Computed values

Cr3Si (space group Fm-3m), +3% biaxial strain in the (110) plane by GGA-PBE (remark: doubtful) => DOS within ~0.2 eV of EF 0.712 states/eV per atom, average Fermi velocity 2.262 10⁵ m/s, spin polarization near the Fermi level -59.69 %, largest single-site spin moment (m_max) 1.554 μ_B, ΔE vs. the undeformed cell 19.80 meV atom⁻¹, average in-plane stress (tensile positive) 8.623 GPa
Co2PdPtNi2 (space group P3m1), +1.6% uniaxial strain along [0001], other dimensions held by r²SCAN+rVV10 => DOS within ~0.2 eV of EF 0.998 states/eV per atom, spin polarization near the Fermi level -70.55 %, largest single-site spin moment (m_max) 2.119 μ_B
Pt3Zn3Ge2 (space group R3m) by GGA-PBE => DOS within ~0.2 eV of EF 0.388 states/eV per atom
GaAl2 (space group No. 139), at 5 gigapascals by GGA-PBEsol => DOS within ~0.2 eV of EF 0.374 states/eV per atom
Bi2RuFeO6 (space group No. 146), +1.6% uniaxial deformation along [0001], cell otherwise fixed by GGA-PBE (remark: doubtful) => DOS within ~0.2 eV of EF 0.672 states/eV per atom, spin polarization near the Fermi level 1.42 %, ΔE vs. the undeformed cell 0.751 meV atom⁻¹
FePdAsCl (space group No. 25) by GGA-PBEsol => DOS within ~0.2 eV of EF 0.864 states/eV per atom, average Fermi velocity 1.982 10⁵ m/s, spin polarization near the Fermi level -39.36 %, largest single-site spin moment (m_max) 2.772 μ_B
ZnCu2SnO5 (space group P3m1) by LDA => DOS within ~0.2 eV of EF 0.657 states/eV per atom, spin polarization near the Fermi level -6.52 %, largest single-site spin moment (m_max) 0.067 μ_B
manganese telluride (MnTe) (space group No. 225) by WC+SOC (remark: not the ground state) => DOS within ~0.2 eV of EF 0.766 states/eV per atom, average Fermi velocity 5.083 10⁵ m/s, largest single-site spin moment (m_max) 3.919 μ_B; vs experiment: MnTe (NiAs type, P63/mmc): ordered moment = 5 μB (for Mn)
Lu2MoN2O2 (space group No. 187), at 2.5 gigapascals by r²SCAN => DOS within ~0.2 eV of EF 0.175 states/eV per atom, largest single-site spin moment (m_max) 0.575 μ_B
Co2NiSi6 (space group No. 71), +1.5% uniaxial deformation along [001], cell otherwise fixed by GGA-PBEsol => DOS within ~0.2 eV of EF 0.239 states/eV per atom, ΔE vs. the undeformed cell 2.723 meV atom⁻¹, stress along the uniaxial loading direction (positive for tension) 4.655 GPa
LaMnSi2 (space group No. 63), under biaxial strain of -3% in the (100) plane, other dimensions fixed by GGA-PBEsol => DOS within ~0.2 eV of EF 0.461 states/eV per atom, spin polarization near the Fermi level -18.09 %, largest single-site spin moment (m_max) 1.743 μ_B, average in-plane stress (tensile positive) -9.302 GPa; vs experiment: unstrained LaMnSi2 (Cmcm): ordered moment = 2.07 μB (for Mn, 2 K, neutron powder diffraction)
TiWAl4 (space group No. 22) by r²SCAN => DOS within ~0.2 eV of EF 0.584 states/eV per atom, spin polarization near the Fermi level 5.08 %, largest single-site spin moment (m_max) 0.872 μ_B